Relaxed structures from a DFT study of interstitial Co in C (Fd-3m)

They can include metastable forms and reference structures, such as a clean host or a free molecule. Learned potentials proposed many of the starting structures, and made any amorphous part.

A periodic cell (C128Co, charge +1, net moment 2 μB), relaxed in r2SCAN with forces of up to 0.42 eV/Å left:
129
Lattice="7.1195 -7.1195 0 7.1195 0 7.1195 0 -7.1195 7.1195" pbc="T T T"
C 6.684 -5.786 1.349
C 4.895 -3.998 1.346
C 3.117 -2.227 1.334
C 1.337 -0.446 1.336
C 7.563 -8.454 2.226
C 5.784 -6.676 2.231
C 4.004 -4.896 2.23
C 2.226 -3.117 2.226
C 6.674 -7.564 3.116
C 4.896 -5.785 3.118
C 8.444 -5.785 3.108
C 3.118 -4.007 3.116
C 6.674 -4.006 3.116
C 1.337 -2.225 3.115
C 4.895 -2.239 3.106
C 3.072 -0.488 3.072
C 7.58 -10.218 4.001
C 9.328 -8.469 4.002
C 5.784 -8.449 4.004
C 4.004 -6.674 4.006
C 7.558 -6.675 4.005
C 2.23 -4.894 4.004
C 5.783 -4.896 4.006
C 4.003 -3.121 4.005
C 6.684 -9.332 4.894
C 4.896 -7.562 4.895
C 8.444 -7.572 4.894
C 3.118 -5.785 4.895
C 6.673 -5.785 4.895
C 10.104 -5.772 4.906
C 1.349 -3.997 4.894
C 4.895 -4.008 4.895
C 8.441 -3.996 4.895
C 3.106 -2.239 4.894
C 6.683 -2.237 4.896
C 4.888 -0.577 4.889
C 7.596 -12.001 5.798
C 5.794 -10.204 5.794
C 9.343 -10.236 5.785
C 7.563 -8.453 5.785
C 11.11 -8.487 5.796
C 4.004 -8.45 5.784
C 2.23 -6.676 5.785
C 5.783 -6.674 5.784
C 9.312 -6.686 5.798
C 4.004 -4.896 5.784
C 7.557 -4.894 5.786
C 5.784 -3.12 5.785
C 6.676 -11.123 6.676
C 4.894 -9.334 6.682
C 8.455 -9.344 6.674
C 3.118 -7.564 6.673
C 6.674 -7.564 6.673
C 10.233 -7.568 6.677
C 1.348 -5.786 6.683
C 4.895 -5.785 6.672
C 8.442 -5.784 6.684
C 3.115 -4.007 6.673
C 6.673 -4.006 6.674
C 10.193 -3.963 6.717
C 4.896 -2.238 6.683
C 8.455 -2.224 6.675
C 6.721 -0.49 6.718
C 12.025 -5.8 6.807
C 7.581 -13.798 7.582
C 5.795 -12.005 7.596
C 9.344 -12.014 7.564
C 4 -10.221 7.578
C 7.564 -10.233 7.566
C 11.122 -10.237 7.563
C 2.226 -8.454 7.563
C 5.784 -8.454 7.562
C 9.341 -8.456 7.566
C 12.907 -8.472 7.581
C 4.003 -6.675 7.559
C 7.562 -6.675 7.564
C 11.112 -6.69 7.598
C 5.784 -4.895 7.559
C 9.328 -4.892 7.58
C 7.563 -3.116 7.563
C 4.895 -7.574 8.441
C 3.107 -5.785 8.442
C 6.683 -5.785 8.442
C 4.896 -3.997 8.442
C 8.455 -11.125 8.455
C 6.674 -9.345 8.454
C 10.235 -9.345 8.454
C 8.454 -7.564 8.455
C 12.015 -7.576 8.469
C 10.227 -5.785 8.466
C 8.455 -4.006 8.455
C 6.676 -2.226 8.455
C 9.328 -13.797 9.33
C 7.563 -12.014 9.346
C 11.111 -12.003 9.313
C 5.784 -10.237 9.345
C 9.341 -10.233 9.343
C 12.906 -10.219 9.328
C 4 -8.471 9.328
C 7.564 -8.456 9.343
C 11.122 -8.454 9.346
C 5.795 -6.686 9.313
C 9.344 -6.675 9.345
C 7.579 -4.892 9.329
C 4.894 -5.787 10.103
C 10.233 -11.122 10.232
C 8.454 -9.344 10.235
C 12.015 -9.331 10.224
C 6.676 -7.566 10.234
C 10.235 -7.563 10.236
C 8.467 -5.785 10.227
C 6.72 -3.961 10.191
C 11.03 -13.905 11.017
C 13.006 -11.902 11.021
C 9.312 -12.001 11.113
C 7.561 -10.235 11.124
C 11.111 -10.201 11.11
C 5.795 -8.487 11.113
C 9.344 -8.453 11.124
C 7.593 -6.686 11.115
Co 12.02 -12.906 12.016
C 12.018 -10.993 12.003
C 10.226 -9.332 12.014
C 8.467 -7.572 12.015
C 6.807 -5.78 12.017
C 9.327 -10.219 12.908
C 7.578 -8.47 12.908
C 13.004 -13.894 13.025
C 11.001 -11.918 12.996

A periodic cell (C128Co, charge -1), relaxed in r2SCAN with forces of up to 0.36 eV/Å left:
129
Lattice="7.1195 -7.1195 0 7.1195 0 7.1195 0 -7.1195 7.1195" pbc="T T T"
C 6.683 -5.786 1.344
C 4.895 -3.999 1.343
C 3.12 -2.228 1.332
C 1.336 -0.443 1.333
C 7.565 -8.455 2.223
C 5.784 -6.676 2.228
C 4.002 -4.894 2.228
C 2.225 -3.116 2.223
C 6.675 -7.564 3.115
C 4.895 -5.785 3.116
C 8.447 -5.787 3.108
C 3.116 -4.006 3.116
C 6.675 -4.004 3.115
C 1.337 -2.226 3.116
C 4.893 -2.232 3.108
C 3.066 -0.491 3.072
C 7.583 -10.215 3.994
C 5.785 -8.451 4.004
C 9.324 -8.474 3.994
C 4.004 -6.675 4.005
C 7.56 -6.676 4.004
C 2.226 -4.894 4.005
C 5.784 -4.895 4.005
C 4.001 -3.118 4.004
C 6.684 -9.336 4.894
C 4.895 -7.564 4.895
C 8.445 -7.574 4.894
C 3.116 -5.785 4.895
C 6.674 -5.785 4.896
C 10.135 -5.8 4.889
C 1.345 -3.996 4.895
C 4.895 -4.006 4.895
C 8.449 -3.999 4.895
C 3.106 -2.235 4.895
C 6.68 -2.23 4.896
C 4.878 -0.551 4.894
C 7.588 -12.007 5.791
C 5.789 -10.212 5.789
C 9.344 -10.235 5.783
C 4.003 -8.453 5.786
C 7.562 -8.453 5.782
C 11.115 -8.48 5.792
C 2.226 -6.676 5.787
C 5.783 -6.675 5.785
C 9.32 -6.681 5.79
C 4.004 -4.895 5.785
C 7.562 -4.894 5.786
C 5.784 -3.117 5.786
C 6.674 -11.125 6.674
C 4.896 -9.338 6.681
C 8.454 -9.344 6.675
C 3.116 -7.564 6.674
C 6.675 -7.565 6.676
C 10.235 -7.564 6.675
C 1.344 -5.784 6.683
C 4.895 -5.785 6.674
C 8.448 -5.785 6.682
C 3.115 -4.005 6.676
C 6.675 -4.006 6.673
C 10.205 -3.977 6.706
C 4.895 -2.234 6.683
C 8.457 -2.227 6.67
C 6.713 -0.483 6.717
C 12.023 -5.794 6.776
C 7.58 -13.804 7.581
C 5.788 -12.01 7.587
C 9.343 -12.017 7.565
C 3.996 -10.223 7.577
C 7.561 -10.235 7.566
C 11.126 -10.236 7.565
C 2.224 -8.456 7.563
C 5.78 -8.454 7.564
C 9.343 -8.454 7.565
C 12.912 -8.47 7.58
C 4.002 -6.676 7.563
C 7.562 -6.671 7.564
C 11.119 -6.681 7.588
C 5.785 -4.894 7.562
C 9.331 -4.888 7.576
C 7.565 -3.115 7.564
C 4.894 -7.572 8.448
C 3.107 -5.785 8.446
C 6.682 -5.784 8.447
C 4.896 -3.997 8.446
C 8.455 -11.125 8.456
C 6.674 -9.343 8.456
C 10.235 -9.345 8.456
C 8.453 -7.564 8.456
C 12.015 -7.573 8.464
C 10.228 -5.785 8.463
C 8.459 -4.008 8.452
C 6.674 -2.224 8.452
C 9.326 -13.805 9.328
C 7.562 -12.017 9.347
C 11.118 -12.01 9.323
C 5.779 -10.235 9.346
C 9.345 -10.236 9.348
C 12.914 -10.217 9.326
C 3.993 -8.471 9.327
C 7.56 -8.452 9.348
C 11.126 -8.454 9.347
C 5.785 -6.676 9.325
C 9.343 -6.672 9.346
C 7.58 -4.884 9.327
C 4.898 -5.776 10.124
C 10.238 -11.128 10.237
C 8.454 -9.345 10.237
C 12.016 -9.336 10.227
C 6.67 -7.56 10.239
C 10.234 -7.565 10.235
C 8.462 -5.783 10.227
C 6.723 -3.954 10.188
C 10.972 -13.919 11.034
C 13.02 -11.868 11.025
C 9.325 -12.014 11.121
C 7.562 -10.235 11.129
C 11.121 -10.215 11.121
C 5.781 -8.472 11.123
C 9.343 -8.454 11.128
C 7.582 -6.675 11.123
Co 12.038 -12.927 11.959
C 12.033 -11.024 12.001
C 10.229 -9.338 12.015
C 8.461 -7.571 12.015
C 6.783 -5.771 12.014
C 9.333 -10.224 12.911
C 7.576 -8.468 12.913
C 12.992 -13.884 13.049
C 11.027 -11.931 13.012

A periodic cell (C128Co, charge +1, net moment 2 μB), relaxed in r2SCAN with forces of up to 0.39 eV/Å left:
129
Lattice="7.1195 -7.1195 0 7.1195 0 7.1195 0 -7.1195 7.1195" pbc="T T T"
C 6.676 -5.791 1.326
C 4.897 -4.012 1.326
C 3.12 -2.232 1.323
C 1.334 -0.451 1.328
C 7.562 -8.466 2.216
C 5.779 -6.669 2.204
C 4.006 -4.901 2.211
C 2.24 -3.124 2.203
C 6.668 -7.546 3.094
C 4.893 -5.784 3.103
C 8.453 -5.79 3.103
C 3.125 -4.01 3.101
C 6.675 -4.011 3.104
C 1.369 -2.219 3.095
C 4.898 -2.234 3.103
C 3.119 -0.454 3.102
C 7.68 -10.232 3.989
C 9.358 -8.453 3.992
C 5.729 -8.315 4
C 3.986 -6.657 3.998
C 7.564 -6.675 3.993
C 2.236 -4.908 3.988
C 5.784 -4.899 3.993
C 4.009 -3.122 3.995
C 8.463 -7.564 4.882
C 4.874 -7.517 4.919
C 3.112 -5.782 4.888
C 6.673 -5.789 4.884
C 10.226 -5.8 4.882
C 1.362 -4.025 4.888
C 4.898 -4.012 4.884
C 8.45 -4.012 4.884
C 3.122 -2.232 4.883
C 6.674 -2.232 4.883
C 4.896 -0.459 4.884
C 6.76 -9.306 4.974
C 7.567 -12.024 5.775
C 9.357 -10.242 5.779
C 3.995 -8.452 5.787
C 11.127 -8.465 5.773
C 7.591 -8.436 5.802
C 2.222 -6.68 5.776
C 5.781 -6.667 5.79
C 9.345 -6.684 5.768
C 4.004 -4.897 5.775
C 7.564 -4.905 5.767
C 5.786 -3.124 5.771
C 5.794 -10.258 5.861
C 6.69 -11.146 6.691
C 8.468 -9.352 6.673
C 4.889 -9.349 6.68
C 3.111 -7.567 6.674
C 6.679 -7.566 6.671
C 10.237 -7.575 6.659
C 1.339 -5.793 6.666
C 4.896 -5.791 6.663
C 8.458 -5.795 6.656
C 12.014 -5.806 6.676
C 3.12 -4.011 6.669
C 6.68 -4.018 6.652
C 10.226 -4.013 6.671
C 4.899 -2.234 6.662
C 8.456 -2.233 6.663
C 6.675 -0.458 6.668
C 9.345 -8.465 7.55
C 7.567 -6.692 7.545
C 5.79 -4.925 7.531
C 9.354 -4.907 7.544
C 7.585 -3.126 7.529
C 7.563 -13.802 7.556
C 5.785 -12.03 7.563
C 9.345 -12.021 7.558
C 4.001 -10.243 7.559
C 7.571 -10.244 7.562
C 11.129 -10.241 7.551
C 2.222 -8.462 7.558
C 5.783 -8.46 7.558
C 12.903 -8.465 7.551
C 4.004 -6.679 7.557
C 11.126 -6.685 7.55
C 8.454 -11.13 8.443
C 6.676 -9.352 8.444
C 10.224 -9.35 8.43
C 4.896 -7.575 8.443
C 8.456 -7.577 8.44
C 12.012 -7.561 8.432
C 3.117 -5.79 8.448
C 6.687 -5.821 8.423
C 10.24 -5.794 8.44
C 4.908 -4.036 8.411
C 8.486 -4.022 8.418
C 6.7 -2.236 8.411
C 5.929 -3.258 9.163
C 9.343 -13.8 9.336
C 7.563 -12.019 9.334
C 11.129 -12.014 9.336
C 5.785 -10.242 9.333
C 9.328 -10.237 9.323
C 4.007 -8.464 9.333
C 7.561 -8.464 9.332
C 11.069 -8.408 9.287
C 5.786 -6.695 9.326
C 9.341 -6.68 9.33
C 7.642 -4.979 9.285
C 6.814 -4.118 10.053
C 10.208 -11.122 10.212
C 8.446 -9.348 10.224
C 6.676 -7.577 10.222
C 10.2 -7.538 10.22
C 4.883 -5.819 10.217
C 8.479 -5.816 10.218
C 11.767 -9.114 10.29
Co 12.854 -10.21 10.941
C 11.115 -13.814 11.113
C 12.882 -12.14 11.134
C 9.335 -12.021 11.111
C 7.56 -10.241 11.113
C 10.968 -10.173 11.105
C 5.784 -8.465 11.112
C 9.318 -8.444 11.119
C 7.569 -6.692 11.112
C 10.18 -9.329 12.041
C 8.445 -7.568 12.007
C 6.689 -5.818 12.011
C 11.979 -11.234 12.109
C 12.904 -13.816 12.902
C 11.091 -12.05 12.926
C 9.326 -10.239 12.906
C 7.56 -8.463 12.895

A periodic cell (C128Co, net moment 1 μB), relaxed in r2SCAN with forces of up to 0.51 eV/Å left:
129
Lattice="7.1195 -7.1195 0 7.1195 0 7.1195 0 -7.1195 7.1195" pbc="T T T"
C 4.912 -4.032 1.345
C 6.662 -5.798 1.373
C 3.142 -2.299 1.403
C 1.313 -0.503 1.456
C 4.019 -4.913 2.232
C 7.555 -8.512 2.288
C 5.776 -6.694 2.255
C 2.232 -3.152 2.255
C 6.668 -7.593 3.148
C 4.917 -5.803 3.121
C 8.457 -5.803 3.135
C 3.13 -4.01 3.113
C 6.693 -4.022 3.125
C 1.335 -2.258 3.145
C 4.912 -2.242 3.135
C 3.121 -0.468 3.136
C 7.563 -10.245 4.016
C 5.774 -8.475 4.03
C 9.346 -8.475 4.023
C 4.043 -6.678 3.991
C 7.565 -6.697 4.024
C 2.245 -4.864 3.967
C 5.801 -4.91 4.015
C 4.018 -3.128 4.017
C 3.228 -5.723 4.822
C 6.671 -9.362 4.911
C 4.895 -7.581 4.915
C 8.457 -7.585 4.912
C 6.68 -5.807 4.91
C 10.237 -5.807 4.911
C 1.335 -3.987 4.877
C 4.916 -4.017 4.908
C 8.457 -4.031 4.906
C 6.665 -2.265 4.901
C 3.124 -2.238 4.906
C 4.898 -0.466 4.909
C 2.208 -6.383 5.484
C 7.54 -11.975 5.764
C 5.781 -10.253 5.802
C 9.35 -10.24 5.789
C 4.013 -8.486 5.814
C 7.564 -8.474 5.799
C 11.126 -8.474 5.8
C 5.786 -6.697 5.8
C 9.346 -6.697 5.8
C 4.043 -4.89 5.783
C 7.565 -4.92 5.8
C 5.778 -3.148 5.796
Co 1.431 -7.412 6.548
C 1.432 -5.613 6.501
C 6.669 -11.132 6.681
C 4.908 -9.378 6.691
C 8.46 -9.359 6.686
C 6.678 -7.586 6.689
C 10.238 -7.584 6.689
C 4.897 -5.811 6.686
C 8.458 -5.807 6.689
C 12.017 -5.805 6.69
C 3.141 -4.002 6.677
C 6.669 -4.042 6.694
C 10.242 -4.031 6.691
C 4.886 -2.258 6.694
C 8.438 -2.346 6.724
C 6.578 -0.509 6.731
C 3.215 -7.7 6.804
C 9.363 -12.004 7.538
C 5.791 -12.035 7.577
C 4.021 -10.273 7.589
C 7.566 -10.251 7.572
C 11.126 -10.254 7.575
C 5.789 -8.477 7.581
C 9.346 -8.472 7.578
C 12.86 -8.508 7.609
C 4.014 -6.711 7.59
C 7.564 -6.695 7.577
C 11.125 -6.695 7.58
C 5.778 -4.926 7.578
C 9.347 -4.919 7.578
C 7.556 -3.181 7.613
C 2.296 -8.583 7.682
C 7.424 -13.905 7.754
C 8.46 -11.143 8.453
C 6.684 -9.363 8.465
C 10.237 -9.364 8.466
C 4.909 -7.586 8.483
C 8.459 -7.58 8.464
C 12.005 -7.591 8.481
C 3.103 -5.814 8.45
C 6.673 -5.807 8.467
C 10.243 -5.802 8.463
C 4.887 -4.034 8.469
C 8.456 -4.042 8.48
C 6.666 -2.267 8.49
C 9.35 -6.685 9.345
C 9.338 -13.818 9.374
C 7.573 -12.032 9.356
C 11.11 -12.041 9.354
C 5.797 -10.253 9.357
C 9.343 -10.251 9.354
C 12.891 -10.266 9.368
C 4.02 -8.485 9.377
C 7.566 -8.469 9.354
C 11.123 -8.472 9.357
C 5.782 -6.698 9.359
C 7.561 -4.91 9.351
C 10.229 -11.143 10.247
C 8.459 -9.352 10.245
C 6.671 -7.577 10.237
C 10.258 -7.573 10.227
C 4.889 -5.806 10.245
C 8.455 -5.774 10.211
C 12.007 -9.366 10.255
C 6.67 -4.025 10.252
C 11.124 -13.817 11.14
C 9.343 -12.036 11.14
C 12.891 -12.032 11.138
C 7.572 -10.253 11.135
C 11.11 -10.248 11.144
C 5.791 -8.472 11.138
C 9.36 -8.438 11.109
C 7.539 -6.66 11.082
C 8.543 -7.409 11.846
C 12.006 -11.14 12.03
C 10.221 -9.347 12.037
C 6.67 -5.794 12.02
C 12.899 -13.819 12.924
C 11.125 -12.037 12.921
C 9.339 -10.27 12.92
C 7.442 -8.63 12.994

A periodic cell (C128Co, charge +3), relaxed in r2SCAN with forces of up to 0.32 eV/Å left:
129
Lattice="7.1195 -7.1195 0 7.1195 0 7.1195 0 -7.1195 7.1195" pbc="T T T"
C 6.675 -5.79 1.321
C 4.897 -4.013 1.328
C 3.115 -2.231 1.329
C 1.329 -0.456 1.327
C 7.559 -8.469 2.218
C 5.779 -6.664 2.195
C 4.006 -4.9 2.213
C 2.234 -3.124 2.219
C 6.667 -7.542 3.084
C 4.894 -5.783 3.102
C 8.45 -5.789 3.101
C 3.12 -4.012 3.105
C 6.673 -4.011 3.104
C 1.358 -2.213 3.113
C 4.894 -2.233 3.105
C 3.113 -0.45 3.1
C 5.692 -8.313 3.922
C 9.365 -8.438 4.003
C 3.996 -6.663 3.994
C 7.561 -6.671 3.992
C 2.238 -4.908 3.99
C 5.783 -4.899 3.992
C 4.008 -3.121 3.995
C 7.727 -10.115 4.138
C 4.879 -7.533 4.927
C 8.465 -7.548 4.884
C 3.112 -5.787 4.891
C 6.673 -5.785 4.882
C 10.224 -5.796 4.879
C 1.36 -4.036 4.89
C 4.894 -4.011 4.882
C 8.45 -4.009 4.883
C 3.122 -2.228 4.885
C 6.672 -2.233 4.882
C 4.894 -0.456 4.88
C 6.853 -9.343 5.072
C 7.568 -12.028 5.776
C 9.362 -10.234 5.786
C 3.998 -8.456 5.789
C 11.129 -8.459 5.773
C 7.596 -8.378 5.835
C 2.224 -6.684 5.775
C 5.789 -6.667 5.785
C 9.348 -6.672 5.775
C 4.004 -4.899 5.771
C 7.566 -4.902 5.767
C 5.784 -3.124 5.768
C 5.812 -10.244 5.873
C 6.693 -11.157 6.696
C 8.471 -9.353 6.686
C 4.895 -9.344 6.685
C 3.108 -7.568 6.676
C 10.236 -7.57 6.658
C 6.672 -7.546 6.689
C 1.334 -5.799 6.664
C 4.884 -5.793 6.66
C 8.457 -5.787 6.661
C 12.02 -5.801 6.668
C 3.111 -4.016 6.661
C 6.678 -4.016 6.65
C 10.229 -4.007 6.673
C 4.894 -2.234 6.656
C 8.456 -2.23 6.662
C 6.675 -0.456 6.662
C 11.111 -10.238 7.535
C 12.904 -8.469 7.543
C 11.126 -6.682 7.546
C 5.786 -4.921 7.525
C 9.358 -4.905 7.547
C 7.588 -3.133 7.528
C 7.561 -13.806 7.553
C 5.784 -12.03 7.563
C 9.338 -12.022 7.551
C 4.004 -10.243 7.564
C 7.571 -10.241 7.568
C 2.222 -8.465 7.559
C 5.787 -8.455 7.566
C 9.345 -8.454 7.552
C 4 -6.681 7.556
C 7.575 -6.678 7.556
C 8.452 -11.134 8.446
C 6.675 -9.353 8.45
C 10.212 -9.353 8.425
C 4.887 -7.58 8.441
C 8.456 -7.574 8.445
C 12.017 -7.56 8.426
C 3.101 -5.795 8.44
C 6.663 -5.826 8.414
C 10.243 -5.793 8.442
C 4.85 -4.027 8.397
C 8.482 -4.014 8.423
C 6.695 -2.246 8.411
C 5.904 -3.287 9.138
C 9.337 -13.802 9.334
C 7.56 -12.02 9.333
C 11.109 -12.025 9.325
C 5.784 -10.241 9.336
C 9.33 -10.237 9.325
C 4.004 -8.463 9.337
C 7.563 -8.462 9.334
C 11.086 -8.44 9.268
C 5.78 -6.702 9.322
C 9.356 -6.69 9.327
C 7.66 -4.972 9.296
C 6.633 -4.264 9.945
C 10.21 -11.124 10.214
C 8.447 -9.35 10.224
C 6.673 -7.579 10.221
C 10.211 -7.549 10.24
C 4.857 -5.833 10.193
C 8.484 -5.821 10.226
C 11.794 -9.119 10.299
Co 13.008 -10.207 10.978
C 11.113 -13.81 11.115
C 12.898 -12.132 11.078
C 9.334 -12.021 11.112
C 7.56 -10.241 11.113
C 11.02 -10.211 11.121
C 5.784 -8.464 11.112
C 9.328 -8.454 11.118
C 7.574 -6.695 11.109
C 10.192 -9.325 12.042
C 8.447 -7.571 12.01
C 6.685 -5.812 11.996
C 11.941 -11.186 12.07
C 12.904 -13.809 12.891
C 11.102 -12.045 12.915
C 9.334 -10.243 12.902
C 7.562 -8.466 12.892

A periodic cell (C128Co, charge -1), relaxed in r2SCAN with forces of up to 0.42 eV/Å left:
129
Lattice="7.1195 -7.1195 0 7.1195 0 7.1195 0 -7.1195 7.1195" pbc="T T T"
C 7.4 -6.811 0.598
C 4.914 -4.034 1.343
C 6.665 -5.813 1.361
C 3.144 -2.299 1.403
C 1.312 -0.5 1.431
C 4.018 -4.912 2.231
C 7.554 -8.507 2.276
C 5.776 -6.692 2.251
C 2.234 -3.149 2.252
C 6.669 -7.592 3.143
C 4.917 -5.805 3.119
C 8.456 -5.803 3.13
C 3.129 -4.004 3.108
C 6.694 -4.022 3.125
C 1.334 -2.255 3.14
C 4.914 -2.24 3.137
C 3.119 -0.467 3.132
C 7.563 -10.245 4.013
C 5.777 -8.474 4.028
C 9.345 -8.475 4.02
C 4.044 -6.676 3.991
C 7.564 -6.696 4.021
C 2.253 -4.859 3.962
C 5.8 -4.91 4.013
C 4.019 -3.127 4.016
C 3.232 -5.709 4.812
C 6.674 -9.363 4.91
C 4.898 -7.582 4.914
C 8.456 -7.584 4.909
C 6.681 -5.805 4.909
C 10.234 -5.806 4.91
C 1.334 -3.989 4.876
C 4.917 -4.015 4.909
C 8.457 -4.026 4.907
C 6.666 -2.257 4.917
C 3.121 -2.239 4.905
C 4.895 -0.467 4.911
C 2.215 -6.364 5.467
C 7.546 -11.983 5.769
C 5.786 -10.257 5.803
C 9.348 -10.242 5.787
C 4.024 -8.489 5.817
C 7.564 -8.473 5.799
C 11.121 -8.477 5.8
C 5.787 -6.695 5.799
C 9.344 -6.696 5.8
C 4.044 -4.888 5.78
C 7.564 -4.917 5.8
C 5.776 -3.146 5.796
Co 1.511 -7.411 6.531
C 1.439 -5.626 6.503
C 6.673 -11.137 6.68
C 4.915 -9.382 6.689
C 8.458 -9.362 6.684
C 6.678 -7.585 6.689
C 10.235 -7.585 6.689
C 4.898 -5.81 6.686
C 8.457 -5.805 6.689
C 12.015 -5.807 6.69
C 3.136 -4.006 6.678
C 6.669 -4.038 6.695
C 10.238 -4.029 6.69
C 4.875 -2.263 6.698
C 8.434 -2.325 6.723
C 3.243 -7.707 6.81
C 6.558 -0.531 6.754
C 9.361 -12.009 7.539
C 5.793 -12.039 7.576
C 4.022 -10.275 7.588
C 7.566 -10.254 7.573
C 11.117 -10.257 7.574
C 5.793 -8.479 7.582
C 9.342 -8.473 7.577
C 12.833 -8.511 7.614
C 4.024 -6.714 7.592
C 7.565 -6.694 7.577
C 11.122 -6.696 7.581
C 5.778 -4.924 7.577
C 9.345 -4.916 7.579
C 7.554 -3.171 7.609
C 2.301 -8.585 7.686
C 3.105 -5.815 8.449
C 8.461 -11.146 8.453
C 6.685 -9.364 8.468
C 10.232 -9.364 8.468
C 4.915 -7.585 8.486
C 8.458 -7.58 8.466
C 11.994 -7.594 8.486
C 6.673 -5.806 8.467
C 10.241 -5.802 8.463
C 4.886 -4.033 8.469
C 8.454 -4.035 8.478
C 6.657 -2.266 8.489
C 9.348 -6.684 9.347
C 7.563 -4.909 9.349
C 9.333 -13.819 9.363
C 7.571 -12.035 9.351
C 11.11 -12.042 9.354
C 5.797 -10.255 9.359
C 9.339 -10.252 9.356
C 12.89 -10.266 9.37
C 4.022 -8.484 9.378
C 7.566 -8.469 9.358
C 11.117 -8.47 9.362
C 5.786 -6.699 9.362
C 10.229 -11.143 10.247
C 6.673 -7.576 10.242
C 10.255 -7.574 10.231
C 4.889 -5.808 10.247
C 8.453 -5.773 10.213
C 12.005 -9.365 10.256
C 8.461 -9.35 10.25
C 6.67 -4.028 10.252
C 11.122 -13.817 11.141
C 9.342 -12.035 11.139
C 12.892 -12.037 11.141
C 7.571 -10.247 11.14
C 11.111 -10.249 11.146
C 5.792 -8.472 11.144
C 9.359 -8.436 11.115
C 7.546 -6.665 11.088
C 8.553 -7.405 11.857
C 12.009 -11.143 12.031
C 10.224 -9.346 12.039
C 6.672 -5.802 12.026
C 12.897 -13.829 12.933
C 11.123 -12.037 12.921
C 9.334 -10.259 12.923
C 7.407 -8.607 13.027

A periodic cell (C128Co, charge +3), relaxed in HSE06 with forces of up to 0.11 eV/Å left:
129
Lattice="7.1195 -7.1195 0 7.1195 0 7.1195 0 -7.1195 7.1195" pbc="T T T"
C 6.676 -5.789 1.321
C 4.898 -4.012 1.329
C 3.116 -2.231 1.328
C 1.331 -0.455 1.324
C 7.56 -8.468 2.217
C 5.779 -6.664 2.198
C 4.006 -4.899 2.214
C 2.233 -3.124 2.218
C 6.669 -7.543 3.081
C 4.894 -5.782 3.101
C 8.451 -5.789 3.1
C 3.121 -4.01 3.105
C 6.673 -4.01 3.104
C 1.359 -2.212 3.112
C 4.895 -2.233 3.105
C 3.114 -0.45 3.1
C 5.7 -8.322 3.925
C 9.364 -8.44 4.002
C 3.994 -6.662 3.996
C 7.561 -6.671 3.993
C 2.236 -4.906 3.99
C 5.783 -4.898 3.992
C 4.007 -3.12 3.995
C 7.721 -10.114 4.136
C 4.877 -7.534 4.922
C 8.466 -7.55 4.885
C 3.113 -5.785 4.89
C 6.674 -5.785 4.881
C 10.224 -5.798 4.88
C 1.361 -4.031 4.893
C 4.896 -4.01 4.881
C 8.451 -4.01 4.882
C 3.124 -2.228 4.886
C 6.673 -2.233 4.881
C 4.895 -0.456 4.88
C 6.851 -9.334 5.06
C 7.567 -12.026 5.775
C 9.363 -10.234 5.788
C 3.997 -8.456 5.787
C 11.128 -8.46 5.773
C 7.595 -8.383 5.837
C 2.222 -6.683 5.775
C 5.789 -6.668 5.783
C 9.346 -6.674 5.775
C 4.004 -4.898 5.771
C 7.565 -4.902 5.768
C 5.784 -3.123 5.768
C 5.809 -10.249 5.867
C 6.678 -4.016 6.649
C 6.695 -11.155 6.695
C 8.473 -9.352 6.688
C 4.894 -9.343 6.684
C 3.109 -7.568 6.675
C 10.238 -7.57 6.659
C 6.673 -7.548 6.688
C 1.335 -5.798 6.664
C 4.886 -5.794 6.657
C 8.458 -5.786 6.661
C 12.02 -5.801 6.67
C 3.113 -4.016 6.662
C 10.228 -4.008 6.673
C 4.895 -2.234 6.656
C 8.457 -2.23 6.661
C 6.677 -0.456 6.662
C 11.112 -10.238 7.537
C 12.903 -8.469 7.544
C 11.125 -6.682 7.548
C 5.784 -4.921 7.524
C 9.356 -4.905 7.549
C 7.586 -3.132 7.529
C 7.559 -13.804 7.553
C 5.783 -12.029 7.563
C 9.337 -12.021 7.551
C 4.003 -10.244 7.563
C 7.571 -10.241 7.569
C 2.222 -8.465 7.558
C 5.786 -8.457 7.565
C 9.345 -8.455 7.554
C 3.999 -6.682 7.555
C 7.574 -6.68 7.554
C 8.453 -11.134 8.447
C 10.215 -9.353 8.427
C 4.888 -7.581 8.44
C 8.456 -7.574 8.447
C 12.02 -7.56 8.427
C 3.101 -5.795 8.439
C 6.663 -5.827 8.413
C 10.244 -5.793 8.442
C 4.853 -4.03 8.396
C 8.482 -4.014 8.423
C 6.698 -2.248 8.41
C 6.676 -9.353 8.45
C 5.902 -3.286 9.146
C 9.337 -13.803 9.334
C 7.56 -12.02 9.335
C 11.108 -12.026 9.323
C 5.783 -10.241 9.336
C 9.33 -10.237 9.326
C 4.003 -8.464 9.336
C 7.563 -8.463 9.335
C 11.086 -8.44 9.274
C 5.778 -6.704 9.32
C 9.353 -6.688 9.328
C 7.655 -4.969 9.297
C 6.636 -4.254 9.941
C 10.211 -11.126 10.212
C 8.447 -9.351 10.225
C 6.673 -7.579 10.221
C 10.21 -7.548 10.241
C 4.858 -5.833 10.191
C 8.483 -5.818 10.225
C 11.801 -9.118 10.295
Co 13.003 -10.217 10.985
C 11.112 -13.811 11.114
C 12.894 -12.129 11.076
C 9.334 -12.021 11.113
C 7.559 -10.241 11.113
C 11.024 -10.213 11.122
C 5.783 -8.464 11.112
C 9.326 -8.453 11.119
C 7.572 -6.695 11.108
C 10.193 -9.325 12.04
C 8.447 -7.571 12.009
C 6.687 -5.81 11.996
C 11.937 -11.189 12.077
C 12.902 -13.809 12.891
C 11.097 -12.047 12.918
C 9.332 -10.244 12.902
C 7.56 -8.465 12.892
